crystal & symmetry & system & measured & functional & remark & average volume per atom [Å³ per atom] \\
\hline
Sr3Ga4 & No. 71 & - & - & r²SCAN+SOC & - & 28.8 \\
La4AlPt3Ge4 & No. 5 & - & - & BEEF-vdW & - & 23.7 \\
Pt2CdCu & P4/mmm & - & - & GGA-PBEsol & - & 14.9 \\
Be3ZnSe4 & No. 215 & - & - & r²SCAN+D4 & - & 18.4 \\
Ge5Sn & No. 119 & - & - & r²SCAN & - & 24.8 \\
epsilon-TaN & No. 189 & ε_biax = +1.6% in the (0001) plane & unstrained TaN (P-62m): volume 11.34 Å³/atom (diffraction) & DFT-LDA & - & 11.4 \\
Mg5Zn2O7 & I4/mmm & at 10 GPa & - & r²SCAN & - & 8.9 \\
ZrAuZn4 & P6/mmm & +0.8% biaxial strain in the (11-20) plane & - & PET-MAD-S 1.6 (machine-learned potential) & - & 16.0 \\
Ga2Al2BP5 & No. 160 & - & - & r²SCAN & - & 18.7 \\
Mg3ZnO4 & No. 221 & under an applied pressure of 10 GPa & - & GGA-PBEsol & - & 9.0 \\
Ca2Pt5AuAl4 & No. 65 & uniaxially strained by -0.75% along [001] & - & r²SCAN & - & 17.8 \\
Ge7Si9 & P3m1 & - & - & N12 & - & 20.6 \\
LaIn2BiTe4 & P2/m & - & - & SevenNet-l3i5 (machine-learned potential) & - & 36.9 \\
LiAlS2 & P63/mmc & - & - & r²SCAN+D4 & - & 19.3 \\
La6Sb2Se3S & C2 & - & - & PET-OMat-S (machine-learned potential) & - & 30.2 \\
MgLu2GeO6 & No. 146 & ε_biax = -1.2% in the (0001) plane & - & r²SCAN & - & 10.9 \\
NaCu3TiS4 & No. 215 & - & - & GGA-PBEsol & - & 19.2 \\
RbK2TeH & No. 123 & - & - & DFT-LDA & - & 28.8 \\
cubic MgO2 & - & ε_biax = -1.5% in the (001) plane & - & r²SCAN & - & 9.2 \\
Ga3BP4 & Pmm2 & - & - & PET-OMAD-S (machine-learned potential) & - & 17.6 \\
CdHe2TiF6 & No. 225 & - & - & DFT-LDA & - & 13.0 \\
Hf2AgIn & No. 123 & - & - & rSCAN & - & 20.2 \\
MgSnSe2 & No. 156 & - & - & SCAN & - & 27.9 \\
L12 FePt3 & Pm-3m & +0.8% biaxial strain in the (001) plane & unstrained FePt3 (Pm-3m): volume 14.42 Å³/atom (diffraction) & GGA-PBEsol & not the ground state & 14.5 \\
Sc2AsTe & R-3m & - & - & r²SCAN+SOC & - & 22.9 \\
Pt2Pd2Co3Ni & C2/m & - & - & r²SCAN & - & 13.3 \\
Zn4S3Te & No. 160 & - & - & DFT-LDA & - & 21.1 \\
NbIrCo & No. 194 & uniaxially strained by +2.4% along [11-20] & - & MS-PBEl & - & 13.8 \\
Cu2GaBTe4 & I-4 & -0.5% uniaxial strain along [100] & - & r²SCAN+D4 & - & 24.1 \\
ZrSi & No. 11 & - & ZrSi (Cmcm): volume 17.49 Å³/atom (diffraction) & r²SCAN & - & 17.6 \\
SrZnO2 & No. 63 & - & SrZnO2 (Pnma): volume 13.90 Å³/atom (diffraction) & r²SCAN+rVV10 & - & 13.6 \\
Sc4Se3SCl4 & No. 42 & ε_biax = -1% in the (001) plane & - & SevenNet-l3i5+D3(BJ) (machine-learned potential) & - & 23.4 \\